{"compound": "CdMoN2", "space_group": "P63mc", "method": "r2SCANh", "calculated band gap [eV]": 0.00}
{"compound": "BaSr3Ti4O12", "space_group": "P4/mmm", "method": "r2SCANh", "calculated band gap [eV]": 3.07, "lab value": "Ba0.25Sr0.75TiO3 (alloy, Pm-3m): band gap = 3.4 eV (film, UV-vis spectrophotometry)"}
{"compound": "GaIn2Cu3Se6", "space_group": "C2", "method": "HSE06 hybrid DFT", "calculated band gap [eV]": 0.95}
{"compound": "Ga3SiCN3", "space_group": "P3m1", "method": "an optimally tuned hybrid with spin-orbit coupling", "calculated band gap [eV]": 3.81}
{"compound": "Ca3Pd4Ge4", "space_group": "Immm", "method": "r2SCAN meta-GGA", "calculated band gap [eV]": 0.00}
{"compound": "magnesium perchlorate (Mg(ClO4)2)", "space_group": "P2_1/c", "method": "DD-RSH-CAM", "calculated band gap [eV]": 11.46}
{"compound": "TaFeMn2O6", "space_group": "R3", "method": "HSE06 hybrid DFT", "calculated band gap [eV]": 2.58}
{"compound": "Pd8Ge", "space_group": "I4/mmm", "method": "r2SCAN meta-GGA", "calculated band gap [eV]": 0.00}
{"compound": "hexagonal Ga2S3", "space_group": "P61", "method": "r2SCANh", "calculated band gap [eV]": 2.98, "lab value": "Ga2S3 (Cc): band gap = 3.2 eV"}
{"compound": "TbScS3", "space_group": "Pnma", "method": "r2SCAN+rVV10", "remark": "4f levels left out", "calculated band gap [eV]": 2.08}
{"compound": "double perovskite ReSr2LiO6", "space_group": "I4/m", "method": "DD-r2SCANH with spin-orbit coupling", "calculated band gap [eV]": 4.03}
{"compound": "MgAs2", "space_group": "C2/m", "method": "r2SCAN+rVV10", "calculated band gap [eV]": 0.00}
{"compound": "MgCu2SiSeS3", "space_group": "Cm", "method": "HSE06 hybrid DFT", "calculated band gap [eV]": 2.68}
{"compound": "PrGaO3", "space_group": "Pnma", "method": "r2SCAN+rVV10", "remark": "4f levels left out", "calculated band gap [eV]": 4.51}
{"compound": "Cu4SrSi", "space_group": "P-6m2", "method": "r2SCAN meta-GGA", "calculated band gap [eV]": 0.00}
{"compound": "SnCr4S8", "space_group": "F-43m", "method": "HSE06 hybrid DFT", "calculated band gap [eV]": 0.91}
{"compound": "Hf2P2O12S", "space_group": "Pc", "method": "HSE06 hybrid DFT", "calculated band gap [eV]": 7.04}
{"compound": "antifluorite lithium telluride", "method": "HSE06 hybrid DFT", "calculated band gap [eV]": 3.18}
{"compound": "MgZnGe2As4", "space_group": "I-4", "method": "evGW0", "calculated band gap [eV]": 1.39}
{"compound": "Pr2CF2", "space_group": "P-3m1", "method": "HSE06 hybrid DFT", "remark": "4f levels left out", "calculated band gap [eV]": 1.53}
{"compound": "Pt2LuSi2", "space_group": "I4/mmm", "method": "r2SCAN meta-GGA", "calculated band gap [eV]": 0.00}
{"compound": "V3CrC", "space_group": "C2/m", "method": "r2SCAN meta-GGA", "calculated band gap [eV]": 0.00}
{"compound": "ScAgSeS", "space_group": "P3m1", "method": "DD-r2SCANH with spin-orbit coupling", "calculated band gap [eV]": 2.25}
{"compound": "AlSiCN", "space_group": "Pmn2_1", "method": "HSE06 hybrid DFT", "calculated band gap [eV]": 4.00}
{"compound": "Mg2BaF6", "space_group": "P4/mmm", "method": "an optimally tuned hybrid with spin-orbit coupling", "calculated band gap [eV]": 13.21}
{"compound": "CdKGeAs2", "space_group": "P-1", "method": "r2SCAN meta-GGA", "calculated band gap [eV]": 1.02}
{"compound": "In2Ca3O6", "space_group": "Pmc2_1", "method": "r2SCANh", "calculated band gap [eV]": 3.72}
{"compound": "ZnMg3O4", "space_group": "Pmn2_1", "method": "HSE06 hybrid DFT", "calculated band gap [eV]": 4.51}
{"compound": "Ti6Zn3Li2O16", "space_group": "P2_1", "method": "HSE06 hybrid DFT", "calculated band gap [eV]": 4.75}
{"compound": "BaTiO3", "space_group": "Amm2", "method": "DD-r2SCANH with spin-orbit coupling", "calculated band gap [eV]": 4.26, "lab value": "BaTiO3 (P4mm): band gap = 3.3 eV (n-type)"}
{"compound": "Al2GeTe", "space_group": "I-42d", "method": "DD-RSH-CAM with spin-orbit coupling", "calculated band gap [eV]": 1.52}
{"compound": "HfMgB4", "space_group": "P6/mmm", "method": "r2SCAN meta-GGA", "calculated band gap [eV]": 0.00}